| Crystal | Symmetry | Case | Theory | Remark | Calculated band-gap energy [eV] | experimental value |
|---|---|---|---|---|---|---|
| CuCoBr2I2 | P1 | - | GGA-PBEsol | - | 0.00 | - |
| ZnHg4Se2Te3 | I-4m2 | biaxial ε∥ = -0.5%, (001) plane | r²SCAN | - | 0.00 | - |
| ordered AlP0.2Sb0.8 | R3m | biaxial ε∥ = +1%, (0001) plane | GGA-PBEsol | - | 0.23 | - |
| CoCr2Se4 | C2/m | +3% biaxial strain in the (001) plane | vdW-DF-C09 | - | 0.00 | - |
| TiGeO4 | Cm | - | DD-r2SCANH | - | 4.76 | - |
| Ba2CdP2 | Cmc21 | - | HSE | - | 1.39 | - |
| PtNi2Ga | I-4m2 | external pressure of 10 GPa | MS2 | - | 0.00 | - |
| C3H3BrN2S3 | P21/m | -1.5% biaxial strain in the (001) plane, other dimensions held | HSE06+D3(BJ) | - | 2.19 | - |
| HfSe2 | Pca21 | - | GLLB-SC | - | 1.64 | HfSe2 (P-3m1): band gap = 1.13 eV (n-type) |
| C4H9NO2Se | P-1 | -0.5% uniaxial strain parallel to [010] | DD-r2SCANH | - | 6.83 | - |
| Pt6Cu2Zn | Fmmm | - | HSE12s | - | 0.00 | - |
| Cr3C2 | P4/mbm | on the lattice of Cr3B2 | GGA-PBEsol | - | 0.00 | unstrained Cr3C2 (Pnma): band gap = 0 eV (metallic, no gap) |
| Sr2ZrRuO6 | I4/m | - | LDA | - | 0.00 | - |
| C10H24Cu2N4O8 | P-1 | at 1 GPa | rVV10 | not the ground state; doubtful: two programs disagree under rVV10 | 0.65 | - |
| Ga2InPAs2 | P3m1 | - | HSE | - | 0.98 | - |
| C2H6Cl5TaTe | Cmc21 | +5.4% shear strain between [010] and [001] | revPBE0 | - | 3.57 | - |
| ZnGa2SnO6 | P-6m2 | - | GGA-PBEsol | - | 0.00 | - |
| Hf4TiMo | Amm2 | external pressure of 8 GPa | PBEsol+DMFT | - | 0.00 | - |
| BiOF | R-3m | [1-100], [0001] shear strain component = +1.5% | PBEsol+D3 | - | 2.72 | unstrained BiOF (P4/nmm): band gap = 3.93 eV (powder, diffuse reflectance) |
| H4MnAs3NS6 | R3 | biaxial ε∥ = +2.25%, (0001) plane | r2SCAN0 | - | 4.04 | unstrained H4MnAs3NS6 (R3): band gap = 2.08 eV (optical absorption edge) |
| YNi2Pb | P63/mmc | - | LDA | - | 0.00 | - |
| MoZr5N5 | C2/m | on the lattice of HfZr5N5 | GGA-PBEsol | - | 0.00 | - |
| C6H2B2Cl2O4 | P-1 | external pressure of 4 GPa | DD-RSH-CAM | - | 5.40 | - |
| CuSnCl3 | Pm | - | HSE | - | 3.35 | - |
| Cu4Zn3 | I4/mmm | - | GGA-PBEsol | - | 0.00 | - |
| Cd3HgS2Te2 | R3m | - | r²SCAN | doubtful: the gap is so narrow that the bands may be crossed or inverted | 0.08 | - |
| HgN2 | C2/m | external pressure of 2 GPa | HSE | - | 0.00 | - |
| RhNiAgIn3 | Amm2 | biaxial ε∥ = +1%, (001) plane | r²SCAN | - | 0.00 | - |
| C7H3ClN2O2 | P-1 | +0.8% uniaxial strain parallel to [010] | HSE06+D3 | - | 3.86 | - |
| C12Br8N4S2 | C2/m | constrained to the C12Cl8N4S2 lattice | r2SCAN+D3(BJ) | doubtful: the gap is so narrow that the bands may be crossed or inverted | 0.03 | - |
| C36H32O4 | P-1 | - | rev-vdW-DF2 | - | 3.43 | - |
| HfZrGe2O8 | P-42m | - | LDA | - | 1.01 | - |